CdHg2S2Se (space group R3m, rhombohedral) (-2.25% biaxial strain in the (0001) plane) was studied in DFT (r2SCAN), where its V/N equals 26 Å³ per atom.
EuRh2 (space group Fd-3m) (-3.6% biaxial strain in the (001) plane, other dimensions held) was studied in DFT (r2SCAN), where its calculated VBM–CBM gap equals 0.0 eV.
Within DFT (r2SCAN), Pd5AuAgIn5 (space group Cm, monoclinic) (-0.5% biaxial strain in the (100) plane) is found to have an electronic DOS in a window of about ±0.4 eV centered on the Fermi energy of 0.362 states/eV per atom, an energy relative to the unstrained structure of 0.542 meV/atom and an average in-plane normal stress (+ tensile, − compressive) of -0.978 GPa.
Within DFT (PBEsol), chalcopyrite copper gallium sulfide (space group I-42d, tetragonal) (-3% uniaxial strain along [110], other dimensions held) is found to have an average electron effective mass of 0.13 m₀. As measured, unstrained CuGaS2 (I-42d) has an electron mass of 0.13 m_e (phase-shift-difference).
Within DFT (r2SCAN), Au3Ag4Cu2In3 (space group P3m1, trigonal) is found to have a cell length a of 3.037 Å, a c of 26.88 Å, a density ρ of 11.56 g/cm³ and a mean nearest-neighbour (NN) spacing of 2.806 Å.
Within TM, Pd6Au5In (space group P2/m, monoclinic) (on the lattice of Pd6Au5Ag) is found to have an electronic DOS in a window of about ±0.4 eV centered on the Fermi energy of 0.550 states/eV per atom.
FePd3 (space group P4/mmm, tetragonal) was studied in HISS, where its net magnetization equals 0.1 μB/atom. When FePd3 (Pm-3m) is measured, the saturation moment per atom is 1.09 μB (experimental moment per formula unit).
Co2Cu2Ni (space group P-1, triclinic) (P-1 order with 61% unlike pairs) was studied in hybrid DFT (HSE06), where its net magnetization equals 0.9 μB/atom.